molybdenum cobalt silicide MoCoSi in F-43m, cubic, point defect Pb<sub>Mo</sub>, on 1 of 8 sublattice sites / GGA-PBEsol / net spin moment of the cell: 0.033 μB / largest spin moment on one atom: 0.004 μB
SiGe7 in R3 / GGA-PBE / volume: 21 Å³ per atom
SnSi<sub>2</sub>O<sub>6</sub> in C2, monoclinic / rigid-ion Morse (force field) / volume: 15 Å³ per atom
Cd3Zn3S5Se in P3m1, neutral Cd vacancy (site 2 of 3), 36-atom cell / GGA-PBEsol / mean outward shift of the defect site's first shell of neighbours: -0.226 Å / largest shift of a host atom: 0.230 Å
cubic CdTe in F-43m, cubic, (110) surface plane, 11.4 Å thick layer / HSE06@PBE / ionization potential: 5.6 eV [experiment: ionisation energy 5.8 eV ((110) face)]
ZrNbSn<sub>4</sub>S<sub>6</sub>Se<sub>6</sub> in P3m1, trigonal / GGA-PBEsol (remark: doubtful: it includes the strain energy of another functional's geometry) / formation energy: -0.6 eV per atom
PdNiGeSi in P2<sub>1</sub>, monoclinic / AM05 / density of states within about 0.4 eV of the Fermi level: 0.339 states/eV per atom
orthorhombic MgSiN<sub>2</sub>, (010) surface plane, 16.2 Å thick layer / HSE06@PBE / theoretical smallest direct gap: 4.511 eV [experiment: MgSiN2 (Pna21): smallest direct gap 6.35 eV (film, optical transmittance)]
tin sulfide SnS in Pnma, orthorhombic, (010) surface plane, 4.0 Å thick layer / GGA-PBE / surface energy: 0.3 J/m²
thorium sulfide ThS<sub>3</sub> in P2<sub>1</sub>/m, monoclinic / r2SCAN+D3(BJ) / formation energy: -1.8 eV per atom
ordered Ta<sub>0.5</sub>Nb<sub>1.5</sub>O<sub>5</sub> in Pm, monoclinic / HSE06@PBE / theoretical band gap: 4.6 eV
molybdenum selenide Mo<sub>3</sub>Se<sub>4</sub> in R-3m, rhombohedral, 2D slab, 2-layer-thick film / optB88-vdW / work function: 5.0 eV